First-principles data

Ga₃Al₂As₄Sb [R3m] (on the lattice of Ga3Al2P4Sb) was studied in TM (remark: doubtful: the cell isn't fully relaxed), where its theoretical bandgap energy equals 0.2 eV. GeIBr₂ [C2/m] (at 2 GPa) was studied in HSE06+D3, where its theoretical bandgap energy equals 3.0 eV. FrAgCu₂Te₂ [C2/m] was studied in GGA-PBEsol, where its theoretical bandgap energy equals 1.2 eV. Within GGA-PBEsol, La₂AsN [P4/mmm] is found to have a theoretical bandgap energy of 0.0 eV. ScInN2 [Pmmn] (at 4 GPa) was studied in HSE06 hybrid DFT, where its theoretical bandgap energy equals 3.0 eV. Within HSE06 hybrid DFT, AgCd₂AlTe₄ [I-42m] (-1.5% biaxial strain in the (001) plane) is found to have a theoretical bandgap energy of 1.8 eV. YSc₂Ni₃ [P4/mmm] was studied in HSE06 hybrid DFT, where its theoretical bandgap energy equals 0.0 eV. Within HSE06 hybrid DFT, BaHfAs₂O₈ [P-3] is found to have a theoretical bandgap energy of 6.0 eV. SnCGeSi₅ [Pmm2] was studied in GGA-PBEsol, where its theoretical bandgap energy equals 0.0 eV. Within HSE06 hybrid DFT, SnCd4Se2Te3 [Cm] (on the lattice of SnGe4Se2Te3) is found to have a theoretical bandgap energy of 0.0 eV. Within DFT-LDA, ScSb₃Se₄TeS [Pm] (remark: doubtful: the gap is so narrow that the bands may be crossed or inverted) is found to have a theoretical bandgap energy of 0.1 eV. Within GGA-PBEsol, Ti₆PdAs₂ [P-62m] is found to have a theoretical bandgap energy of 0.0 eV. PdAuSn [I4mm] was studied in optB88-vdW, where its theoretical bandgap energy equals 0.0 eV. Sn₂Sb₂STe₄ [P-3m1] was studied in PBE0, where its theoretical bandgap energy equals 1.0 eV. Pt₂AgAu [P2/m] (+2% biaxial strain in the (001) plane, other dimensions held) was studied in rev-vdW-DF2, where its theoretical bandgap energy equals 0.0 eV. Within evGW@r²SCAN, dibarium germanate [I4/mmm] (on the lattice of Ba2SnO4) is found to have a theoretical bandgap energy of 4.3 eV. Mn₃Al₂Sn [P-3m1] was studied in HSE06 hybrid DFT (remark: doubtful: it relaxed to a cell whose proportions differ from the given one's by over 8%), where its theoretical bandgap energy equals 0.0 eV. HfAuCuAl [F-43m] (on the lattice of HfIrCuAl) was studied in HISS, where its theoretical bandgap energy equals 0.0 eV. Within B1WC, MgSiAs2 [Pna21] is found to have a theoretical bandgap energy of 2.2 eV. When MgSiAs2 (I-42d) is measured, the band gap is 1.83 eV. Within GGA-PBEsol, V₆RhNi [Pm-3] is found to have a theoretical bandgap energy of 0.0 eV. Mg₃Pt₆Co₂Ni [C2/m] was studied in GGA-PBEsol, where its theoretical bandgap energy equals 0.0 eV. Cs₃RbAu₂P₂ [Pm] was studied in WC, where its theoretical bandgap energy equals 0.7 eV. Co₄Ti₃Al [Im-3m] was studied in PBEsol+DMFT, where its theoretical bandgap energy equals 0.0 eV. Mg₂CdS₃ [Cc] was studied in r2SCAN meta-GGA, where its theoretical bandgap energy equals 3.1 eV. Within HISS, BaRuIrAs₂ [I-4m2] is found to have a theoretical bandgap energy of 0.0 eV. Within HSE06 hybrid DFT, Si₄GeSn₃ [Cm] (-3% uniaxial strain along [100], other dimensions held) (remark: doubtful: the step to a band edge, which was taken from another method's bands, may not hold here) is found to have a theoretical bandgap energy of 0.3 eV. niobium(II) sulfide [P-6m2] (+2% biaxial strain in the (10-10) plane) was studied in GGA-PBEsol, where its theoretical bandgap energy equals 0.0 eV. InGa₅As₃Sb₃ [P3m1] (+0.8% biaxial strain in the (0001) plane) was studied in r²SCAN50, where its theoretical bandgap energy equals 2.3 eV. SrMgSi [Pnma] was studied in revM06 (remark: doubtful), where its theoretical bandgap energy equals 1.4 eV. Within HSE06 hybrid DFT, Ca₃Zn [Pm-3m] is found to have a theoretical bandgap energy of 0.0 eV. Within HSE06 hybrid DFT, LiAgGa₂Te₄ [I-42m] is found to have a theoretical bandgap energy of 1.1 eV. Within r2SCAN meta-GGA, RbYSe2 [R3m] is found to have a theoretical bandgap energy of 2.5 eV.